Calculated properties

HSE06 gives CrSi₂ in Fddd (+2% biaxial strain in the (001) plane) an a-axis length of 4.411 Å, a b lattice parameter of 7.687 Å, a length of lattice vector c of 8.256 Å, a volumetric mass density of 5.133 g/cm3, an average distance from each atom to its closest neighbor of 2.423 Å and a shortest Si–neighbor distance in the first coordination shell of 2.423 Å. When unstrained CrSi2 (P6222) is measured, the density is 4.99 g/cm³ (298 K, X-ray density).
r²SCAN gives Na₂TlNbO₄ in I4̄2m (-2% biaxial strain in the (001) plane) an a-axis length of 5.767 Å, a length of lattice vector c of 7.933 Å, a volumetric mass density of 5.126 g/cm3, an average distance from each atom to its closest neighbor of 2.080 Å, a shortest Na–neighbor distance in the first coordination shell of 2.296 Å and a maximum distance from Na to its first-shell neighbors of 2.296 Å.
r²SCAN gives BaLuO₆Br in P312 (at 9 GPa) an a-axis length of 5.347 Å, a length of lattice vector c of 5.176 Å, a volumetric mass density of 6.325 g/cm3, an average distance from each atom to its closest neighbor of 1.906 Å, a shortest O–neighbor distance in the first coordination shell of 1.774 Å and a maximum distance from O to its first-shell neighbors of 1.774 Å.
r²SCAN predicts that β-TeO₃ (+1% uniaxial strain along [0001]) has an a-axis length of 4.923 Å, a length of lattice vector c of 13.21 Å, a volumetric mass density of 6.309 g/cm3, an average distance from each atom to its closest neighbor of 1.919 Å, a shortest Te–neighbor distance in the first coordination shell of 1.919 Å and a maximum distance from Te to its first-shell neighbors of 1.919 Å. In the lab, unstrained TeO3 (R-3c) shows a = 4.9, c = 13.02 Å (powder X-ray diffraction) and a density of 5.08 g/cm³ (288 to 298 K).
r²SCAN predicts that Si₇C in Pmm2 (+2.4% uniaxial strain along [010]) has an a-axis length of 3.623 Å, a b lattice parameter of 7.528 Å, a length of lattice vector c of 5.123 Å, a volumetric mass density of 2.479 g/cm3, an average distance from each atom to its closest neighbor of 2.147 Å and a shortest Si–neighbor distance in the first coordination shell of 1.949 Å.
r²SCAN gives Ag₅Al in P4/mmm (at 3 GPa) an a-axis length of 2.889 Å, a length of lattice vector c of 11.84 Å, a volumetric mass density of 9.517 g/cm3, an average distance from each atom to its closest neighbor of 2.809 Å, a shortest Ag–neighbor distance in the first coordination shell of 2.747 Å and a maximum distance from Ag to its first-shell neighbors of 2.906 Å.
r²SCAN predicts that Rb₂YScSe₄ in P2/m (+1.2% uniaxial strain along [001]) has an a-axis length of 7.125 Å, a b lattice parameter of 4.121 Å, a length of lattice vector c of 8.369 Å, a volumetric mass density of 4.386 g/cm3, an average distance from each atom to its closest neighbor of 2.949 Å and a shortest Sc–neighbor distance in the first coordination shell of 2.771 Å.
r²SCAN gives ordered Ga₀.₂₅Al₀.₇₅N in P4̄m2 (-2.4% biaxial strain in the (001) plane) an a-axis length of 3.040 Å, a length of lattice vector c of 9.005 Å, a volumetric mass density of 4.124 g/cm3, an average distance from each atom to its closest neighbor of 1.883 Å, a shortest Al–neighbor distance in the first coordination shell of 1.873 Å and a maximum distance from Al to its first-shell neighbors of 1.882 Å.
r²SCAN gives Cd₂Sn₂As₂BiSb in C2 an a-axis length of 14.21 Å, a b lattice parameter of 6.302 Å, a length of lattice vector c of 6.455 Å, a volumetric mass density of 6.079 g/cm3, an average distance from each atom to its closest neighbor of 2.712 Å and a β angle of the conventional unit cell of 117.0 deg.
r²SCAN predicts that TiRhBi in F-43m has an a-axis length of 6.237 Å, a volumetric mass density of 9.850 g/cm3 and an average distance from each atom to its closest neighbor of 2.701 Å.
r²SCAN predicts that LaIrAl₆ in P4/mmm has an a-axis length of 4.287 Å, a length of lattice vector c of 8.443 Å, a volumetric mass density of 5.277 g/cm3 and an average distance from each atom to its closest neighbor of 2.622 Å.
r²SCAN gives Pt₂In in P1̄ an a-axis length of 4.123 Å, a b lattice parameter of 4.889 Å, a length of lattice vector c of 5.683 Å, a volumetric mass density of 16.72 g/cm3, an average distance from each atom to its closest neighbor of 2.781 Å and an average nearest-neighbor distance around Pt (CN = 12) of 2.871 Å.
r²SCAN predicts that rutile HfO2 in P42/mnm (+1% biaxial strain in the (001) plane) has an a-axis length of 4.865 Å, a length of lattice vector c of 3.187 Å, a volumetric mass density of 9.269 g/cm3, an average distance from each atom to its closest neighbor of 2.083 Å, a shortest O–neighbor distance in the first coordination shell of 2.083 Å and a maximum distance from O to its first-shell neighbors of 2.098 Å. Measurements on unstrained HfO2 (tetragonal, P42/nmc) find a density of 10.01 g/cm³ (theoretical density).
HSE06 gives thortveitite-type Sc₂Ge₂O₇ an a-axis length of 6.545 Å, a b lattice parameter of 8.719 Å, a length of lattice vector c of 4.923 Å, a volumetric mass density of 4.208 g/cm3, an average distance from each atom to its closest neighbor of 1.803 Å and a β angle of the conventional unit cell of 102.7 deg.
r2SCAN+rVV10 gives Ge₂S₃ in R3̄ (+2% uniaxial strain along [0001]) an a-axis length of 6.075 Å, a length of lattice vector c of 20.25 Å, a volumetric mass density of 3.717 g/cm3, an average distance from each atom to its closest neighbor of 2.401 Å, a shortest S–neighbor distance in the first coordination shell of 2.392 Å and a maximum distance from S to its first-shell neighbors of 2.435 Å.
r²SCAN predicts that Sc₃N₂ in C2/m has an a-axis length of 5.562 Å, a b lattice parameter of 3.211 Å, a length of lattice vector c of 7.920 Å, a volumetric mass density of 3.825 g/cm3, an average distance from each atom to its closest neighbor of 2.198 Å and an average nearest-neighbor distance around Sc (CN = 3) of 2.214 Å.
r²SCAN predicts that chalcopyrite CdSnSb₂ has an a-axis length of 6.567 Å, a length of lattice vector c of 12.98 Å, a volumetric mass density of 5.634 g/cm3, an average distance from each atom to its closest neighbor of 2.830 Å and an average nearest-neighbor distance around Sn (CN = 4) of 2.837 Å.
r2SCAN+D3(BJ) gives Sb₄O₂S₂TeSe in Cm (+1% uniaxial strain along [010]) an a-axis length of 11.52 Å, a b lattice parameter of 4.142 Å, a length of lattice vector c of 10.35 Å, a volumetric mass density of 5.461 g/cm3, an average distance from each atom to its closest neighbor of 2.324 Å and a shortest S–neighbor distance in the first coordination shell of 2.426 Å.
HSE06 predicts that Ra2AuInO4 in P4/mmm (+0.75% biaxial strain in the (110) plane) has an a-axis length of 4.222 Å, a length of lattice vector c of 8.630 Å, a volumetric mass density of 8.938 g/cm3, an average distance from each atom to its closest neighbor of 2.265 Å, a shortest In–neighbor distance in the first coordination shell of 2.111 Å and a maximum distance from In to its first-shell neighbors of 2.310 Å.
r²SCAN predicts that Ga₂AlN₃ in Imm2 has an a-axis length of 3.154 Å, a b lattice parameter of 9.462 Å, a length of lattice vector c of 4.456 Å, a volumetric mass density of 5.206 g/cm3, an average distance from each atom to its closest neighbor of 1.907 Å and a shortest Al–neighbor distance in the first coordination shell of 1.883 Å.
r²SCAN predicts that LaYGa₂ in Amm2 has an a-axis length of 4.158 Å, a b lattice parameter of 4.464 Å, a length of lattice vector c of 11.29 Å, a volumetric mass density of 5.824 g/cm3 and an average distance from each atom to its closest neighbor of 2.880 Å.
r²SCAN predicts that ordered Sn₀.₁₂₅Ge₀.₇₅Si₀.₁₂₅ in P3m1 (at 1 GPa) has an a-axis length of 4.046 Å, a length of lattice vector c of 13.29 Å, a volumetric mass density of 5.135 g/cm3, an average distance from each atom to its closest neighbor of 2.460 Å, a shortest Sn–neighbor distance in the first coordination shell of 2.552 Å and a maximum distance from Sn to its first-shell neighbors of 2.598 Å.
r²SCAN gives Ti₂Sn in P6₃/mmc (at 12 GPa) an a-axis length of 4.605 Å, a length of lattice vector c of 5.460 Å, a volumetric mass density of 7.101 g/cm3, an average distance from each atom to its closest neighbor of 2.683 Å, a shortest Sn–neighbor distance in the first coordination shell of 2.659 Å and a maximum distance from Sn to its first-shell neighbors of 2.989 Å. As measured, Ti2Sn (Ni2In type, P63/mmc) at ambient pressure has a = 4.653, c = 5.7 Å.
r²SCAN predicts that Ca₂IrCuN₂ in Pmmm has an a-axis length of 3.693 Å, a b lattice parameter of 3.706 Å, a length of lattice vector c of 6.982 Å, a volumetric mass density of 6.324 g/cm3 and an average distance from each atom to its closest neighbor of 2.070 Å.